Simulation summary

formula & space group & case & theory & result & experiment \\
\hline
RuAl & P2$_{1}$3, no. 198 & with the lattice vectors of PtAl & GGA-PBEsol & computed electronic band gap 0.00 eV & unstrained RuAl (Pm-3m): band gap 0 eV (metallic, no gap) \\
ZrTiGe2Sb2 & P4mm & - & HISS & volume 19.5 Å³ per atom & - \\
ZnInAlTe$_{4}$ & I$\bar{4}$, no. 82 & - & HSE06 hybrid DFT & computed electronic band gap 1.92 eV & - \\
ZnCd$_{3}$O$_{2}$S$_{2}$ & C2, no. 5 & - & MACE-MPA-0+D3(BJ) (machine-learned potential) & K$_{0}$ 81 GPa & - \\
CaMgO$_{2}$ & Pmmn, no. 59 & - & DFT-LDA & volume 11.1 Å³ per atom & - \\
MoRu3 & P63/mmc & - & HSE06 hybrid DFT & lowest zone-center optical phonon frequency (negative if imaginary) 121.7 1/cm & - \\
TaBS & R$\bar{3}$m, no. 166 & - & r2SCAN meta-GGA & electronic DOS in a window of about ±0.2 eV centered on the Fermi energy 0.153 states/eV per atom & - \\
NaZn2AlSe3S & Cm & - & DFT-LDA & volume 22.6 Å³ per atom & - \\
Ir$_{2}$PtNi & I$\bar{4}$m2, no. 119 & with the lattice vectors of Ir$_{2}$CoNi & GGA-PBEsol & lowest zone-center optical phonon frequency (negative if imaginary) 166.3 1/cm & - \\
Ti$_{2}$AgCuAl$_{2}$ & P$\bar{6}$m2, no. 187 & - & DFT-LDA & electronic DOS in a window of about ±0.2 eV centered on the Fermi energy 0.985 states/eV per atom & - \\
Ti6PtSn & Pm-3 & - & GGA-PBEsol & lowest zone-center optical phonon frequency (negative if imaginary) 108.4 1/cm; EPC constant λ 0.642; electronic mean free path at room temperature 2.156 nm & - \\
Mo$_{2}$InGaO$_{8}$ & Imm2, no. 44 & - & GGA-PBEsol & K$_{0}$ 207 GPa & - \\